crystal, symmetry, case, method, remark, result, observed
ordered LiCdP0.5Sb0.5, "R3m, #160", -, BEEF-vdW, without LO-TO splitting, highest Γ-point phonon frequency 328 cm-1, -
C6Br4F8N2O6, "P-1, #2", -, rVV10, -, calculated minimum vertical band gap 2.034 eV, -
PdCo3B2, "Fmm2, #42", -, PET-OMat-S (machine-learned potential), without LO-TO splitting, highest Γ-point phonon frequency 494 cm-1, -
Li2AgAuSb4, P1, -, PET-MAD-S 1.6 (machine-learned potential), -, G_VRH 9.63 GPa; Hill-averaged Young's modulus 24.58 GPa; νH 0.276; longitudinal acoustic velocity (polycrystalline average) 2.161 km s⁻¹; isotropic aggregate VS 1.202 km s⁻¹; Debye temperature from elastic constants 136.1 K, -
RhSn4, "P3121, #152", (11-20) in-plane biaxial strain of -1%, DFT-PBEsol, -, volume 23 Å³ per atom, -
AcFeO6I, P312, -, MGGAC, -, max. atomic spin moment ms 4.027 Bohr magnetons, -
InFeGaF6, "C2, #5", 90° spiral magnetic order, HISS, -, calculated Eg 4.9 eV, -
Hf2PdP, "Cmcm, #63", -, optB88-vdW, -, calculated Eg 0.0 eV, -
ZrPtAl, "P-62m, #189", -3% axial strain in the [1-100] direction, MS-B86bl, -, calculated Eg 0.0 eV, -
AuSbTe, "C2/c, #15", -, rMS-RPBEl, -, calculated Eg 0.3 eV, -
baddeleyite-type TaNO, -, at a pressure of 5 GPa, DD-PBE0, -, calculated minimum vertical band gap 3.162 eV, "TaNO (P21/c) at ambient pressure: smallest direct gap 2.67 eV (powder, optical)"
ordered In0.4Ga0.6P0.8As0.2, "R3m, #160", -, PET-OMAD-S (machine-learned potential), -, G_VRH 34.70 GPa; Hill-averaged Young's modulus 89.08 GPa; second-order elastic constant C11 118.6 GPa; second-order elastic constant C12 44.15 GPa; second-order elastic constant C13 38.22 GPa; second-order elastic constant C33 139.7 GPa, -
Ba3Lu2Se6, "I4/mmm, #139", -, DFT-PBEsol, -, calculated Eg 1.1 eV, -
Pt2Si3, "P-3m1, #164", -, AM05, -, ΔEf -0.4 eV/atom, -
RbHg2GaTe4, I222, on the lattice of RbHg2InTe4, GW (G₀W₀@PBEsol), -, calculated minimum vertical band gap 2.014 eV, -
Gd3SbO3, C2/m, -, DFT-PBEsol, not the ground state, d_min(Gd–first shell) 2.208 angstrom; longest center-to-vertex distance in the Gd coordination polyhedron 2.431 angstrom, -